rock-salt ZrN [Fm-3m], Ti substitutional on Zr, 1 in every 16 substituted
functional: DFT (PBEsol)
a-axis lattice constant: 4.537 Å
mean distance between the dopant and its 6 nearest neighbours: 2.223 Å
relative variation of the volume per atom: -1.151 %

In$_2$AlGaP$_2$As$_2$ [Fmm2], Fe substitutional on Al, 1 in every 4 substituted
functional: PET-OMat-S (machine-learned potential)
ΔE$_{sub}$: 1.94 eV

HfNbC$_2$ [P4/mmm]
functional: DFT (PBE)
N(E) within ~0.2 eV of E$_F$: 0.303 states/eV per atom
average electron speed at the Fermi level: 6.949 10⁵ m/s

WMoO4 [Cmmm], (100) surface, 10.5 Å film
functional: PW91
vacuum work function: 5.03 eV

Nb$_2$W$_2$S$_7$Se [Pm], neutral S vacancy (site 7 of 7), 24-atom supercell, elemental reference states
functional: PBE+D3(BJ)
formation energy: 3.51 eV

lacunar spinel Mo$_4$GaSe$_8$(0 0 1) surface, 5.1 Å thick film
functional: DFT (PBEsol)
net spin moment: 0.06 μB per atom

zinc-blende CdTe [F-43m]
functional: PET-MAD-S 1.6 (machine-learned potential)
atomic volume: 35.2 Å3/atom
experiment: volume = 34.01 Å³/atom (diffraction)

LiSn$_2$As$_2$, slab cut parallel to the (11-20) plane, with a thickness of about 8 Å
functional: DFT (PBEsol)
vacuum work function: 4.10 eV

Sc$_3$InGa$_2$N$_6$ [Cm], Si substitutional on In, 1 in every 4 substituted
functional: MACE-MPA-0 (machine-learned potential)
ΔE$_{sub}$: -1.00 eV

tetragonal SrSnO$_3$
functional: SevenNet-0 (machine-learned potential)
atomic volume: 13.8 Å3/atom
experiment: SrSnO3 (Pnma): volume = 13.13 Å³/atom (diffraction)

W$_2$Mo$_2$SSe$_7$ [Cm], neutral Mo vacancy (site 1 of 2), 24-atom supercell, elemental reference states
functional: MACE-MPA-0+D3(BJ) (machine-learned potential)
formation energy: 3.88 eV

Sc$_2$ZnO$_4$ [R3m]
functional: HSEsol
theoretical largest eigenvalue gap in the neighborhood of the Fermi level: 4.459 eV
theoretical occupied-unoccupied gap: 4.459 eV